- hexagonal boron nitride, +2.4% (0001) biaxial strain, out-of-plane dimension fixed: optB88-vdW calculated smallest direct gap 3.430 eV; vs observed: BN (hexagonal (layered), P63/mmc): smallest direct gap = 6.42 eV (film, 300 K, photocurrent excitation spectroscopy)
- InAl3N4 in Pm, no. 6: PBEsol calculated smallest direct gap 1.958 eV
- lanthanum(III) oxide (La2O3) in P6/mmm, no. 191, +1% equibiaxial strain in (0001): PBE calculated smallest direct gap 1.891 eV; vs observed: La2O3 (C-form, Ia-3): optical gap = 5.6 eV (film, onset of strong absorption, UV absorption edge)
- WMoS4, nanosheet: GFN1-xTB (tight binding) calculated smallest direct gap 1.723 eV
- SnGeSiS6 in P2, no. 3: HSE06@PBE calculated smallest direct gap 2.110 eV
- In2Ga3As5 in Imm2, no. 44, -2.4% equibiaxial strain in (001): r²SCAN calculated smallest direct gap 0.492 eV; vs observed: Ga0.6In0.4As (alloy, F-43m): band gap = 0.9 eV (polycrystal, direct, n-type, extrapolated to 0 K, optical absorption)
- Ga2Al2SiO8 in C2/m, +1.6% biaxial strain in the (001) plane: PBE calculated smallest direct gap 2.977 eV
- c-zirconium oxide: PBEsol calculated smallest direct gap 3.752 eV; vs observed: ZrO2 (monoclinic, P21/c): smallest direct gap = 5.3 eV (electron energy loss spectroscopy)
- Rb3Ge3Br2ClI6 in Cm, no. 8, +1.5% equibiaxial strain in (001): HSE06@PBE calculated smallest direct gap 0.934 eV
- Li2TaNbO6 in R-3, -2% biaxial strain in the (10-10) plane: HSE06@PBE calculated smallest direct gap 4.826 eV
- HfO2 in P3221: PBEsol calculated smallest direct gap 4.629 eV; vs observed: HfO2 (monoclinic, P21/c): smallest direct gap = 5.61 eV (powder, 300 K, diffuse reflectance)
- In2GaAlO6 in R3, no. 146, +3% axial strain along [11-20] at fixed cross-section: HSE06@PBE calculated smallest direct gap 3.508 eV
- AlBN2 in Pmm2, no. 25, at 1.5 GPa: LDA calculated smallest direct gap 2.450 eV
- W4S3Te5 in P3m1: LDA calculated smallest direct gap 0.749 eV
- GaAlB2N4 in P3m1, no. 156, +1.5% equibiaxial strain in (0001): GLLB-SC calculated smallest direct gap 4.714 eV
- LiNbO3-type zinc metagermanate in R3c, no. 161, +2% equibiaxial strain in (0001): WC calculated smallest direct gap 1.442 eV